Simulation summary

compound  space group  method  remark  energy of formation [eV/atom]  experiment
ZrAlC  P4/nmm  TM  -  -0.61  -
BaSr5Zr6O18  P-6m2  MACE-MPA-0 (machine-learned potential)  -  -3.30  -
ReAgF6  R-3  PBEsol  -  -1.83  -
ZrSe  P63/mmc  RPA@r2SCAN  doubtful: it includes the strain energy of another functional's geometry  -1.47  -
Y4NbV3Si4  I-42m  SevenNet-l3i5 (machine-learned potential)  -  -0.60  -
ZrAuZn2  F-43m  LDA  -  -0.40  -
TaMnCrS6  Cm  r²SCAN  doubtful: it includes the strain energy of another functional's geometry  -1.00  -
WSn2S5Te  P3m1  r2SCAN+D3(BJ)  -  -0.35  -
BaNi3Cu2  P6/mmm  HSE06  -  0.09  -
Sr4MgAg  P4/mmm  HSE06  doubtful: it includes the strain energy of another functional's geometry  -0.08  -
anti-ReO3 tricopper nitride  -  r²SCAN  -  0.24  formation enthalpy = 74.4 kJ/mol (D0_9, 298.15 K)
In3YSb2Te6  Cm  r²SCAN  -  -0.49  -
Li2BaSe2  I4/mmm  PBEsol  -  -1.56  -
gallium(III) antimonide  P42/mnm  PET-OMAD-S (machine-learned potential)  -  -0.05  GaSb (F-43m): formation enthalpy = -42 kJ/mol (298 K, thermochemical tables)
ZrTiAgIn  P4mm  HSE06  doubtful: it includes the strain energy of another functional's geometry  -0.07  -
CdCoNiPb  F-43m  HSE06  -  0.10  -
CaSbNO2  Ima2  r²SCAN  -  -1.50  -
La4AsPBr4  C2/m  PET-OMat-S (machine-learned potential)  doubtful: it includes the strain energy of another functional's geometry  -1.92  -
Rb2SiSe3  P-1  PBEsol  -  -0.97  -
Zr4TiIn  P4/mmm  LDA  -  -0.11  -
Cu2TeF6  R-3  LDA  -  -1.63  -
AgGeSb  P63mc  MACE-MPA-0 (machine-learned potential)  -  0.18  -
InGaS3  Cmc21  r2SCAN+D3(BJ)+SOC  -  -0.88  -
RhPtAl2  P4/mmm  MACE-MPA-0 (machine-learned potential)  -  -1.03  -
RuPd2NiGe2  P-4m2  vdW-DF-cx  -  -0.26  -
ordered LaGaTe0.5Se1.5  Pm  PBEsol  -  -1.34  -
MgHfAu2  Fm-3m  r²SCAN  -  -0.60  -
zinc fluorozirconate  R-3  PBEsol  -  -3.20  -
IrBiTe  Pca21  PBEsol  -  -0.23  -
PbHg3S2Te2  R3m  r²SCAN  -  -0.19  -
TlIn3F4  I4mm  r2SCAN+rVV10  -  -1.84  -
Mn2InP2  Cmmm  PET-OMat-S (machine-learned potential)  not the ground state  -0.08  -